tetragonal Pt3Zr5 in P-4m2
functional: r2SCAN-L
formation energy per atom: -0.72 eV per atom

monoclinic VMoC in P2_1/m
functional: PET-OMat-S (machine-learned potential)
formation energy per atom: -0.34 eV per atom

monoclinic ZnSbS3 in C2/m
functional: r2SCAN+rVV10+SOC
formation energy per atom: -0.35 eV per atom

Cs2Rb2TeHI in Imm2
functional: r2SCAN+D3(BJ)
remark: doubtful: it includes the strain energy of another functional's geometry
formation energy per atom: -1.16 eV per atom

rhombohedral molybdenum(IV) sulfide
functional: rVV10
formation energy per atom: -0.97 eV per atom
experiment: MoS2 (P63/mmc): formation enthalpy = -276 kJ/mol

tetragonal Ga2CdNb in P4/mmm
functional: optB88-vdW
formation energy per atom: -0.01 eV per atom

trigonal W2Ge in P-3m1
functional: RPA@r2SCAN
formation energy per atom: 0.32 eV per atom

tetragonal Pt2WMg in P4/mmm
functional: SCAN+rVV10
formation energy per atom: -0.66 eV per atom

hexagonal InPd5 in P-62m
functional: optB88-vdW
formation energy per atom: -0.29 eV per atom

rhombohedral RhBaAs2 in R-3m
functional: optB88-vdW
formation energy per atom: -0.77 eV per atom

tetragonal GaZn2LiSe4 in I-42m
functional: SCAN
remark: doubtful: it includes the strain energy of another functional's geometry
formation energy per atom: -0.89 eV per atom

In3Ga2Al2Sb7 in I-4m2
functional: TPSS
remark: doubtful: it includes the strain energy of another functional's geometry
formation energy per atom: -0.08 eV per atom

tetragonal LiPt5 in P4/mmm
functional: rev-vdW-DF2
formation energy per atom: -0.14 eV per atom

orthorhombic MgSr2As2 in Cmc2_1
functional: DFT-LDA
remark: doubtful: it includes the strain energy of another functional's geometry
formation energy per atom: -1.10 eV per atom

orthorhombic bismuth oxysulphide (Bi2O2S) in Pnnm
functional: BLYP
remark: doubtful: it includes the strain energy of another functional's geometry
formation energy per atom: -0.86 eV per atom

monoclinic calcium pyrovanadate (Ca2V2O7) in C2/m
functional: r²SCAN
formation energy per atom: -3.04 eV per atom
experiment: Ca2V2O7 (P-1): formation enthalpy = -3083 kJ/mol (298 K, Kubaschewski's thermochemical tables)